Simulation summary

With HSE, we obtain for a neutral S-on-Se antisite in MgZn2S2Se [Cm] (36-atom cell, from the pure elements) (remark: doubtful: it includes the strain energy of another functional's geometry) a formation energy of -0.25 eV.
Calculations on a substitutional As impurity at the S site (site 2 of 2) in ZnIn2S2Se2 [P1] (1 in 10) with GGA-PBEsol yield a substitution energy of 1.94 eV.
With DFT-LDA, we obtain for a substitutional Li impurity at the In site in wurtzite indium monophosphide [P63mc] (1 in 18) (remark: doubtful: it includes the strain energy of another functional's geometry) a substitution energy of 1.30 eV.
Calculations on CdZnO2(010) [Cmc21] (6.3 Å film) with BEEF-vdW (remark: doubtful: it includes the strain energy of another functional's geometry) yield a surface energy of 1.05 J/m².
With HSE, we obtain for the neutral Sr vacancy (12-fold site) in BaSr2Zn [P4mm] (32-atom cell) a density of states within about 0.4 eV of the Fermi level of 0.938 states/eV per atom.
Calculations on a neutral O vacancy (next to 1 Zr) in La6ZrO12 [R-3] (38-atom cell, from the pure elements) with r2SCAN+rVV10 yield a formation energy of -0.30 eV.
With HSE, we obtain for a substitutional Se impurity at the N site in zinc-blende indium mononitride (1 in 16) (remark: doubtful: it includes the strain energy of another functional's geometry) a substitution energy of 0.05 eV.
Calculations on BeSe8 [P1] (close pair) with rev-vdW-DF2 yield a shortest distance between the two Be atoms of 3.583 Å.
With GGA-PBEsol, we obtain for a (010) film of Nb3Pd (about 9 Å thick ({110} on the underlying cubic axes), with Cr for the outermost Nb) (remark: doubtful) a work function of 4.20 eV.
With r2SCAN+D3(BJ), we obtain for a two-dimensional (2D) nanosheet of TeAsCl [P3m1] (2 layers) a hole mass (harmonic mean over directions) of 0.811 m_e.
With rVV10, we obtain for zirconium(I) chloride [P-3m1] a volume of 22.5 Å³ per atom. In experiments on ZrCl (R-3m), the volume is 22.37 Å³/atom (diffraction).
Calculations on a substitutional Bi impurity at the Co site in cobaltous sulfide [P-3m1] (1 in 18) with PBEsol+DMFT yield a largest lasting moment of a d shell in the paramagnet of 1.212 μB and a largest instantaneous moment of a d shell of 1.745 μB.
Calculations on a substitutional Ga impurity at the Fe site in TiMnFe2Ir2Al2 [P-4m2] (1 in 8) with r²SCAN (remark: doubtful) yield a density of states within about 0.4 eV of the Fermi level of 0.471 states/eV per atom, a spin polarisation near the Fermi level of 30.27 %, a net spin moment of the cell of 14.21 μB and a largest spin moment on one atom of 3.444 μB.
Calculations on Ta7Nb7V7C12P2 [R3] (far pair) with r²SCAN yield a density of states within about 0.4 eV of the Fermi level of 0.471 states/eV per atom.
Calculations on In substituting for Au in BaAu3Ga2 [P6/mmm] (1 in 18) with r2SCAN+SOC (remark: doubtful: it includes the strain energy of another functional's geometry) yield a substitution energy of 0.35 eV.
With TM, we obtain for LuAuAl [P31m] a density of states within about 0.4 eV of the Fermi level of 0.490 states/eV per atom.
Calculations on Cu5AlP [P4/mmm] with r²SCAN yield a density of states within about 0.4 eV of the Fermi level of 0.292 states/eV per atom.
Calculations on a substitutional Zn impurity at the Al site in Ca3Al2P4 [C2/c] (1 in 8) with GGA-PBEsol yield a substitution energy of 1.32 eV.
With MACE-MPA-0+D3(BJ) (machine-learned potential), we obtain for HgAsP [R3m] a shear modulus (Hill average) of 10.90 GPa, a Young's modulus (Hill average) of 28.32 GPa, an elastic constant C11 of 73.96 GPa, an elastic constant C12 of 31.99 GPa, an elastic constant C13 of 7.46 GPa and an elastic constant C33 of 21.05 GPa.
Calculations on a substitutional Cd impurity at the Mg site (3-fold site) in Ca3Mg7Zn4 [C2/m] (1 in 21) with HSE yield a substitution energy of -0.27 eV.
Calculations on the (010) surface of Rb2Cd2OSe2 [C2/m] (10.6 Å film) with HSE yield a calculated band gap of 2.43 eV.
With GGA-PBEsol, we obtain for a substitutional B impurity at the C site in V3Al2C [P4132] (1 in 4) a substitution energy of 0.55 eV.
Calculations on FeBi2F8(010) [C2/m] (7.3 Å film) with HISS yield a calculated band gap of 4.07 eV.
Calculations on the (001) surface of AgCu [Cmmm] (4.1 Å film) with r²SCAN (remark: doubtful) yield a work function of 4.27 eV.
Calculations on CuGaBr4 [C2] with GGA-PBEsol yield a volume of 28.9 Å³ per atom.
With r2SCAN+D3(BJ), we obtain for a two-dimensional (2D) nanosheet of Ti2PdS6 [P-1] (1 layer) an electron affinity of 5.30 eV.
Calculations on a neutral Mo-on-Cr antisite in MoCr2 [Fd-3m] (24-atom cell) with r²SCAN yield a density of states within about 0.4 eV of the Fermi level of 1.197 states/eV per atom.
With HSE, we obtain for the (11-20) surface of YScPd4Sn2 [R-3m] (9.3 Å film) a work function of 3.69 eV.
Calculations on the neutral S vacancy (site 1 of 6) in CdHg3Zn2S6 [P3m1] (36-atom cell, from the pure elements) with HSE yield a formation energy of 1.89 eV.
With GGA-PBEsol, we obtain for a neutral O interstitial in Fr2CuF6 [Fm-3m] (36-atom cell, from the pure elements) (remark: doubtful: the cells may differ in a second way, such as a distortion that only some of them made, so their differences needn't come from the stated change) a formation energy of 2.61 eV.
With rMS-RPBEl, we obtain for ZrTa4C3 [P63/mmc] a density of states within about 0.4 eV of the Fermi level of 0.490 states/eV per atom.
With HSE, we obtain for Sr2AsI(11-20) [R-3m] (18.2 Å film) a calculated smallest direct gap of 1.738 eV.